* KC (space group P-62m): DFT-LDA average volume per atom 21.4 Å³ per atom; vs lab value: KC (C2/m): volume = 32.07 Å³/atom (diffraction)
* Na$_4$SiCN$_4$ (space group C2/m, #12): PET-MAD-S 1.6 (machine-learned potential) bulk modulus K 41 GPa
* In2SnI4 (space group C2/m), at 1.5 GPa: DFT (PBEsol) (remark: doubtful: the gap is so narrow that the bands may be crossed or inverted) calculated minimum direct band gap 0.141 eV
* ordered In$_{0.25}$Ga$_{0.75}$P$_{0.25}$Sb$_{0.25}$As$_{0.5}$ (space group Pmm2, #25): PET-MAD-S 1.6 (machine-learned potential) bulk modulus K 60 GPa